| formula | symmetry | system | method | remark | result | measured |
|---|---|---|---|---|---|---|
| rhombohedral BiCo2SbO6 | R-3, #148 | spins ferromagnetic | MS0 | - | DOS near E_F (about ±0.2 eV) 0.730 states/eV per atom; spin polarisation near the Fermi level -100 %; highest spin moment of any atom 2.667 μB | - |
| MoAs2 | C2/m | +3.6% biaxial strain in the (001) plane | AM05 | - | DOS near E_F (about ±0.2 eV) 0.481 states/eV per atom | - |
| rhombohedral CuCo3AlTa | R3m, #160 | - | PBEsol | - | DOS near E_F (about ±0.2 eV) 1.213 states/eV per atom; spin polarisation near the Fermi level -41.86 %; highest spin moment of any atom 0.523 μB | - |
| orthorhombic Hf3B4 | Immm, #71 | at 5 GPa | r2SCAN+SOC | - | DOS near E_F (about ±0.2 eV) 0.312 states/eV per atom | - |
| tetragonal AgZr2Hf | P4/mmm, #123 | +1% biaxial strain in the (110) plane | AM05 | - | DOS near E_F (about ±0.2 eV) 0.840 states/eV per atom; Fermi-surface average of v_F 2.695 10⁵ m/s | - |
| CuAu-type PtNi | - | +3% shear strain between [001] and [100] | r2SCAN | - | DOS near E_F (about ±0.2 eV) 1.000 states/eV per atom; Fermi-surface average of v_F 4.095 10⁵ m/s; spin polarisation near the Fermi level -62.13 %; highest spin moment of any atom 0.948 μB; total energy per atom referenced to zero strain 5.045 meV/atom; shearing stress 4.110 GPa | unstrained Ni0.5Pt0.5 (alloy, Fm-3m): ordered moment 0.28 μB (for Ni, magnetic diffuse neutron scattering) |
| V5Ir4Pd | P4/mmm | - | r2SCAN | - | DOS near E_F (about ±0.2 eV) 1.021 states/eV per atom | - |
| UPtP2 | P4/nmm | - | LDA | - | DOS near E_F (about ±0.2 eV) 1.315 states/eV per atom; spin polarisation near the Fermi level 39.61 %; highest spin moment of any atom 0.486 μB | - |
| Cr2Co3Ir3 | Fmmm | +0.75% uniaxial strain along [100] | PBEsol | doubtful | DOS near E_F (about ±0.2 eV) 0.995 states/eV per atom; spin polarisation near the Fermi level 24.35 %; highest spin moment of any atom 1.496 μB; total energy per atom referenced to zero strain 0.789 meV/atom; stress along the uniaxial loading direction (positive for tension) 2.559 GPa | - |
| Mg3NbAu4 | P4/mmm | +2% biaxial strain in the (001) plane | WC | doubtful: the k-mesh, or the interpolation on it, may be too coarse | DOS near E_F (about ±0.2 eV) 0.421 states/eV per atom | - |
| monoclinic Ga3SbN2As2 | Pm, #6 | on the lattice of Ga3AlN2As2 | PBEsol | - | DOS near E_F (about ±0.2 eV) 0.244 states/eV per atom | - |
| monoclinic Sn4CuCo2Ni | C2/m, #12 | on the lattice of NiAu2CuSn4 | AM05 | - | DOS near E_F (about ±0.2 eV) 0.812 states/eV per atom | - |